GeSb₂Te₄ (No. 160) | HSE06 | computed least direct gap 0.43 eV | computed band gap with spin-orbit coupling 0.00 eV
AgPH₂S (No. 84) | r2SCANh | computed least direct gap 2.34 eV | density 3.14 g/cm³ | energy above competing phases 40 meV/atom
Sr2SnGeTe4 (R-3m) | HSE06 | computed least direct gap 1.68 eV | computed band gap with spin-orbit coupling 1.58 eV
NaSr₃SiS₃ (No. 50) | HSE06 | computed least direct gap 1.76 eV | computed band gap with spin-orbit coupling 1.53 eV
K3Ca12Bi4Se3Br9 (R32) | HSE06 | computed least direct gap 1.80 eV
cubic perovskite RbMgF₃ | HSE06 | computed least direct gap 9.73 eV
BiCdSbO₆ (No. 149) | HSE06 | computed least direct gap 2.70 eV | computed band gap with spin-orbit coupling 2.38 eV | density 7.37 g/cm³ | energy above competing phases 76 meV/atom
Li₂GeSe₃ (No. 36) | HSE06 | computed least direct gap 2.87 eV | computed band gap with spin-orbit coupling 2.49 eV
LaHfTaO₆ (No. 33) | HSE06 | computed least direct gap 5.76 eV
HgF2 (P42/mnm) | HSE06 | computed least direct gap 2.79 eV
RaTe (No. 63) | HSE06+D3 | computed least direct gap 2.22 eV | computed band gap with spin-orbit coupling 2.02 eV | density 7.19 g/cm³ | energy above competing phases 63 meV/atom
Ba2AgAsSe (P63/mmc) | HSE06 | computed least direct gap 1.25 eV | computed band gap with spin-orbit coupling 1.05 eV
Cs3VO3(O2) (Cm) | HSE06 | computed least direct gap 4.52 eV | computed band gap with spin-orbit coupling 4.42 eV
K₂NiS₂ (No. 71) | HSE06 | computed least direct gap 3.06 eV
pyrochlore Gd₂Ge₂O₇ | HSE06 | computed least direct gap 5.01 eV | computed band gap with spin-orbit coupling 4.69 eV
TlGaSe2 (I4/mcm) | r2SCAN+rVV10 | computed least direct gap 0.74 eV
Cs₃K₃Ba₄Ta₂O₁₂ (No. 12) | HSE06 | computed least direct gap 4.14 eV
La₉Ta₂PoO₂₁ (No. 1) | r2SCANh | computed least direct gap 3.36 eV | density 7.05 g/cm³ | energy above competing phases 25 meV/atom
LiZr₂N₃ (No. 71) | r2SCAN | computed least direct gap 1.13 eV
Zr2Ru3OsSi2 (R3m) | r2SCAN | computed least direct gap 0.64 eV
TiWFe4Al2 (I41/amd) | HSE06 | computed least direct gap 1.25 eV | computed band gap with spin-orbit coupling 1.17 eV
Ba4C7 (I-42d) | HSE06 | computed least direct gap 1.49 eV
CuAlSnGeN₄ (No. 82) | HSE06 | computed least direct gap 1.68 eV | computed band gap with spin-orbit coupling 1.36 eV
MgZn₃O₄ (No. 31) | HSE06 | computed least direct gap 3.19 eV | density 4.96 g/cm³ | energy above competing phases 18 meV/atom; vs measured: MgZn3O4 (alloy, P63mc): band gap 3.83 eV (film, optical absorption)